DFT results

formula & space group & system & theory & remark & result & measured \\
\hline
CdZn$_5$O$_6$ & Cm, no. 8 & - & GGA-PBE & - & shortest distance from O to its first shell of neighbours 1.974 Å; longest distance from O to its first shell of neighbours 2.208 Å & - \\
CaZnO2 & P3m1 & - & MACE-MPA-0 (machine-learned potential) & - & energy relative to the I41/amd structure 46.33 meV/atom & - \\
Cs2NaYCl6 & Fm-3m & at 1 GPa & HSE06@PBE & - & calculated smallest direct gap 6.672 eV & - \\
Cd$_5$HgS$_3$Te$_3$ & P3m1, no. 156 & - & DFT-LDA & - & energy of formation -0.4 eV/atom & - \\
HfSiO4 & Cmmm & at 6 GPa & GGA-PBE & - & volume 10 Å³/atom & HfSiO4 (I41/amd) at ambient pressure: volume 10.73 Å³/atom (diffraction) \\
Pb$_3$Si$_5$ & C222, no. 21 & at the lattice parameters of Pb$_3$Ge$_5$ & GGA-PBEsol & - & calculated band gap 0.0 eV & - \\
HfTi$_2$Si$_3$ & Cmmm, no. 65 & - & GGA-PBE & doubtful: it includes the strain energy of another functional's geometry & energy of formation -0.5 eV/atom & - \\
Co$_6$GeSi$_5$ & Pmm2, no. 25 & - & GGA-PBEsol & - & lattice constant a 2.735 Å; lattice constant b 3.406 Å; lattice constant c 14.34 Å; density 7.047 g/cm³; mean distance to the nearest neighbour 2.335 Å; shortest distance from Ge to its first shell of neighbours 2.355 Å & - \\
ordered ZnSe$_{0.5}$S$_{0.5}$ & P3m1, no. 156 & P3m1 site ordering, fraction of unlike pairs = 12% & GGA-PBEsol & - & energy of formation -0.7 eV/atom & - \\
SnGe & P63mc & -2.4% uniaxial strain along [0001] & GGA-PBEsol & - & lowest optical phonon at the zone centre (negative if imaginary) 30.55 cm⁻¹ & - \\
CdI2-type magnesium dibromide & - & - & GW (G0W0 from PBE) & - & calculated smallest direct gap 6.399 eV & band gap 8.2 eV \\
TiCrAlC & P$\bar{3}$m1, no. 164 & P3m1 site ordering, fraction of unlike pairs = 17% & GGA-PBE & doubtful: it includes the strain energy of another functional's geometry & energy of formation -0.4 eV/atom & - \\
alpha-elemental iron & - & external pressure of 2 GPa & GGA-PBE & - & density of states within about 0.2 eV of the Fermi level 0.966 states/eV per atom; mean Fermi velocity 3.982 10⁵ m/s; spin polarisation near the Fermi level 46.16 %; shear modulus (Hill average) 88.54 GPa; Young's modulus (Hill average) 232.4 GPa; elastic constant C11 297.6 GPa & Fe (Im-3m) at ambient pressure: shear modulus 81.4 GPa (polycrystal, 293 K, soft); Fe (bcc, Im-3m) at ambient pressure: C11 243.1 GPa; Fe (α, Im-3m) at ambient pressure: Young's modulus 200 GPa \\
CdCl2-type nickel dichloride & - & +1% biaxial strain parallel to (0001) & LDA (VWN) & - & net moment 0.7 μB/atom & - \\
Al2SeS & R3m & - & r2SCAN+D3(BJ) & - & mean electron mass 0.50 m_e & - \\
Ca$_3$MgF$_8$ & Cmmm, no. 65 & -3% biaxial strain parallel to (010) & GGA-PBE & - & longest distance from Mg to its first shell of neighbours 2.249 Å; strain normal to the (010) plane 1.526 % & - \\